## O4 Ti1 Zr1 in P2$_{1}$/m, no. 11
r²SCAN results
remark: doubtful: the cell's symmetry or starting geometry may have kept it from a lower structure
directional harmonic mean hole mass ⟨1/m$_{h}$*⟩⁻¹: 2.138 m₀

## Cu1 Gd2 O4 in I4/mmm, no. 139, (001) in-plane biaxial strain of +3%
MACE-MPA-0 (machine-learned potential) results
volume per atom: 14 Å³/atom
experiment: unstrained Cu1 Gd2 O4 (I4/mmm): volume 12.75 Å³/atom (diffraction)

## Co1 Mn1 Si1 in Pnma, no. 62
rSCAN results
mean density of states in a window of roughly ±0.4 eV centred on E$_{F}$: 0.412 states/eV per atom
electron spin polarization in an energy window around E$_{F}$: -34.65 %
maximum atom-resolved spin moment: 3.105 Bohr magnetons
experiment: ordered moment 3 μB (TiNiSi type, for Mn, approximate)

## As1 Sb1 Si2 Te5 in P3m1, no. 156
rev-vdW-DF2 results
density: 5.922 g/cm3
average nearest-neighbor distance ⟨d$_{NN}$⟩: 2.910 Å
cell length a: 4.149 Å
c-axis lattice parameter: 16.76 Å
average distance from the Si site to its 6 nearest neighbors: 2.906 Å

## La1 Nb1 Se4 in P$\bar{4}$m2, no. 115, P = 1.5 GPa
GGA-PBEsol results
calculated band-gap energy: 0.0 eV

## fluorite CdF$_{2}$ in Fm$\bar{3}$m, no. 225
HSE06@PBE results
calculated smallest direct gap: 5.508 eV
experiment: smallest direct gap 8.7 eV

## B1 Fe1 Nb1 in Fmmm, no. 69
GGA-PBE results
volume per atom: 11 Å³/atom
experiment: B1 Fe1 Nb1 (P-62m): volume 11.22 Å³/atom (diffraction)

## marcasite-type RuSb$_{2}$, (001) in-plane biaxial strain of -1%
PET-OMat-S+D3(BJ) (machine-learned potential) results
E$_{strain}$: 4.805 meV per atom
average in-plane stress (σ$_{xx}$ + σ$_{yy}$)/2 (tensile > 0): -3.759 GPa

## Co4 Ni1 Si10 in Immm, no. 71, +5.4% shear deformation between [100] and [001]
LAK results
calculated band-gap energy: 0.0 eV

## 1T-TaSe$_{2}$, (0001) in-plane biaxial strain of -4.5%, no out-of-plane cell relaxation
LDA results
mean density of states in a window of roughly ±0.2 eV centred on E$_{F}$: 0.441 states/eV per atom
average Fermi velocity: 6.717 10⁵ m/s
E$_{strain}$: 55.61 meV per atom
average in-plane stress (σ$_{xx}$ + σ$_{yy}$)/2 (tensile > 0): -10.90 GPa

## Al1 O3 Sc1 in R32, no. 155
SevenNet-0 (machine-learned potential) results
lowest optical phonon frequency at Γ (imaginary shown as negative): 209.8 cm-1

## Cu1 Fe8 Ni3 O16 in C2, no. 5
PBE+U results
maximum atom-resolved spin moment: 4.280 Bohr magnetons

## Fe2 O3 in R$\bar{3}$c, no. 167
MACE-MPA-0 (machine-learned potential) results
volume per atom: 11 Å³/atom
experiment: Fe2 O3 (C2/c): volume 10.07 Å³/atom (293 K, diffraction)

## Cs1 F5 Ni1 Rb2 in P4/mbm, no. 127
PBE+U results
formation enthalpy: -2.6 eV per atom

## SnZnTe2 in R-3m
PET-OMAD-S (machine-learned potential) results
compression modulus: 50 GPa

## C3 Mo2 Si1 Zr2 in P6$_{3}$mc, no. 186
GGA-PBEsol results
mean density of states in a window of roughly ±0.4 eV centred on E$_{F}$: 0.371 states/eV per atom

## Al2 B1 P4 Sc1 in P3m1, no. 156
GGA-PBEsol results
remark: doubtful
conduction-band effective mass: 0.97 m₀

## A-site-ordered spinel CuInCr$_{4}$S$_{8}$
GGA-PBE results
net magnetization: 0.9 μB/atom

## Hf1 N3 Ti2 in P$\bar{3}$m1, no. 164
PET-MAD-S 1.6 (machine-learned potential) results
compression modulus: 236 GPa

## Ni8Ge5Si3 in Pm
GGA-PBE results
cell length a: 5.345 Å
lattice parameter b: 3.419 Å
c-axis lattice parameter: 11.52 Å
density: 7.233 g/cm3
average nearest-neighbor distance ⟨d$_{NN}$⟩: 2.328 Å
angle between the a and c axes of the conventional cell: 90.00 °

## Ge5 Si9 in Cm, no. 8, +2.4% shear deformation between [001] and [010]
HSE06@PBE results
calculated band-gap energy: 1.0 eV

## B3 AlAs
PET-MAD-S 1.6 (machine-learned potential) results
volume per atom: 23 Å³/atom
experiment: volume 22.67 Å³/atom (diffraction)

## Al2 Ga1 In1 N4 in I$\bar{4}$2m, no. 121, +6.75% shear deformation between [100] and [001]
HSE06@PBE results
calculated band-gap energy: 2.8 eV

## Co2 Cu2 Ir1 Pt1 in P3m1, no. 156, +1.5% strain applied along the [0001] axis
GGA-PBEsol results
cell length a: 2.617 Å
c-axis lattice parameter: 25.39 Å
density: 13.94 g/cm3
average nearest-neighbor distance ⟨d$_{NN}$⟩: 2.542 Å
minimum distance from Pt to its nearest neighbors: 2.617 Å
longest Pt–X distance (X = first-shell neighbor): 2.703 Å

## Cu1 O8 Sc1 W2 in C2/c, no. 15
B3LYP results
calculated smallest direct gap: 2.324 eV

## Mg2SiO4 in Fd-3m, -2% biaxial strain in the (001) plane
mBJ results
calculated band-gap energy: 7.1 eV
experiment: unstrained Mg2SiO4 (forsterite, Pnma): band gap 7.8 eV

## Fe2 Hf1 Si2 Zr1 in P$\bar{6}$2m, no. 189
GGA-PBE results
volume per atom: 15 Å³/atom

## Mg1 Se2 Zn1 in R3m, no. 160
LDA results
directional harmonic mean hole mass ⟨1/m$_{h}$*⟩⁻¹: 0.285 m₀

## Ge3 N8 Sn3 in R$\bar{3}$m, no. 166
GGA-PBE results
volume per atom: 12 Å³/atom

## SrPbTi2S6 in P4/mmm
GGA-PBE results
mean density of states in a window of roughly ±0.2 eV centred on E$_{F}$: 0.275 states/eV per atom

## Hg2 Mg2 Se3 Te1 in Pm, no. 6
HSEsol results
calculated band-gap energy: 0.9 eV

## Ba1 Pt10 Sr1 in P6/mmm, no. 191, (0001) in-plane biaxial strain of -1%
GGA-PBE results
calculated band-gap energy: 0.0 eV